Computed values

With DFT-r2SCAN, we obtain for monoclinic lanthanum tantalate (P2$_{1}$/c) a volume of 13.7 Å³/atom. In the lab, LaTaO4 (P21/c) shows a volume of 13.58 Å³/atom (diffraction).
With HSE06+D3, we obtain for InAsSe (Pnma) a volume of 24.7 Å³/atom.
With r2SCAN+rVV10, we obtain for Ba$_{2}$CuO$_{2}$Br$_{2}$ (I4/mmm) a volume of 21.4 Å³/atom.
Calculations on Ba$_{3}$Co$_{10}$O$_{17}$ (R$\bar{3}$m) with r2SCAN+rVV10 yield a volume of 10.9 Å³/atom. As measured, Ba3Co10O17 (R-3m) has a volume of 11.20 Å³/atom (296 K, diffraction).
Calculations on LaSeF (lanthanum fluoride selenide) (P6$_{3}$/mmc) with DFT-r2SCAN yield a volume of 21.2 Å³/atom.
With r2SCAN+rVV10, we obtain for Sr2NdBiO6 (P21/c) a volume of 15.4 Å³/atom. In experiments on it, the volume is 15.40 Å³/atom (diffraction).
Calculations on beta-zirconium nitride chloride with optB86b-vdW yield a volume of 17.3 Å³/atom. Measurements on it find a volume of 17.29 Å³/atom (diffraction).
Calculations on ScHf (P-6m2) with DFT-r2SCAN yield a volume of 23.2 Å³/atom.